Calculated properties

Task: estimate the r²SCAN result for MoTi6Nb in P4/mmm.
Answer: density of states within about 0.2 eV of the Fermi level 1.914 states/eV per atom

Task: estimate the r²SCAN result for MnSrCl4 in P2/m (constrained to the CaMnCl4 lattice).
Answer: largest spin moment on one atom 4.525 μB

Task: estimate the PET-OMAD-S (machine-learned potential) result for CdCu2Sr2Ge3 in Amm2.
Answer: volume 21 Å³/atom

Q: What does HSE06 give for Bi2ZnO4 in C2/m?
A: The computed band gap is 2.9 eV.

Task: estimate the r²SCAN result for Al2OsB2 in P4/mbm (constrained to the FeAl2B2 lattice).
Answer: mean distance to the nearest neighbour 2.018 Å and mean distance from the Os site to its 4 nearest neighbours 2.237 Å

Task: estimate the PBE0 result for K2Se5 in C2/m (external pressure of 2 GPa).
Answer: computed smallest direct gap 2.538 eV

Q: What does MGGAC give for AuRbF6 in R-3m?
A: The hole mass (harmonic mean over directions) is 4.335 m_e.

Task: estimate the CHGNet 0.3.0 (machine-learned potential) result for Ga2Zn6Ag3BO12 in I222 (+0.75% (010) biaxial strain).
Answer: energy relative to the unstrained cell 0.395 meV/atom and mean in-plane stress, positive in tension 0.671 GPa

Q: What does HSE06 give for WY6S12 in R-3 (-1.6% (0001) biaxial strain)?
A: The volume is 23 Å³/atom.

Q: What does optB88-vdW give for rhombohedral FeLaO3 (uniaxially strained by +2% along [11-20])?
A: The largest spin moment on one atom is 2.959 μB.
As measured, unstrained FeLaO3 (orthorhombic perovskite, Pnma) has an ordered moment of 4.6 μB (for Fe).

Q: What does PBEsol give for HgCdSSe in P3m1 (-2.4% (0001) biaxial strain)?
A: The lowest optical phonon at the zone centre (negative if imaginary) is 26.30 cm⁻¹.

Task: estimate the r²SCAN result for NbCu3O4 in I-42m.
Answer: formation energy -1.3 eV/atom

Task: estimate the mTASK result for Mg5TeSe4 in Immm (-1% (100) biaxial strain) (remark: doubtful).
Answer: hole mass (harmonic mean over directions) 0.480 m_e

Task: estimate the MS1 result for AuSnSb in P213 (+3% biaxial strain in the (001) plane, other dimensions held).
Answer: density of states within about 0.4 eV of the Fermi level 0.453 states/eV per atom

Q: What does r2SCAN+rVV10 give for Ru6Ir in R-3m?
A: The density of states within about 0.2 eV of the Fermi level is 0.978 states/eV per atom.

Task: estimate the r²SCAN result for Ti2ScAs in Cmcm.
Answer: formation energy -0.8 eV/atom

Task: estimate the r²SCAN result for Cd2PbSiBi4 in I-42m.
Answer: density of states within about 0.2 eV of the Fermi level 0.296 states/eV per atom

Task: estimate the PBEsol result for Al2NiSr in Cmcm.
Answer: bulk modulus 59 GPa

Q: What does r2SCANh give for Ga2Al2P3Sb in Cm?
A: The computed band gap is 1.5 eV.

Q: What does r²SCAN give for Ti7CoCu8 in Pmm2 (+1.5% uniaxial strain along [001])?
A: The longest distance from Co to its first shell of neighbours is 3.079 Å and the mean transverse strain is -0.568 %.

Q: What does v2-sregTM give for Zn2Ag2Ca3P4 in P-3m1?
A: The density of states within about 0.4 eV of the Fermi level is 0.085 states/eV per atom.

Q: What does rev-vdW-DF2 give for α-NbO2 in I41/a (-0.5% (001) biaxial strain)?
A: The energy relative to the unstrained cell is 0.585 meV/atom and the mean in-plane stress, positive in tension is -1.666 GPa.

Q: What does N12 give for ZnCdS2 in P4/mmm (constrained to the CdZnSe2 lattice)?
A: The density of states within about 0.2 eV of the Fermi level is 0.253 states/eV per atom, the mean Fermi velocity is 2.467 10⁵ m/s, the shear modulus (Hill average) is 17.04 GPa, the Young's modulus (Hill average) is 44.72 GPa, the elastic constant C11 is 78.98 GPa and the elastic constant C12 is 4.15 GPa.

Task: estimate the HSE06 result for Ga5NiLu in P4/mmm (under biaxial strain of +4.5% in the (001) plane, other dimensions fixed).
Answer: computed band gap 0.0 eV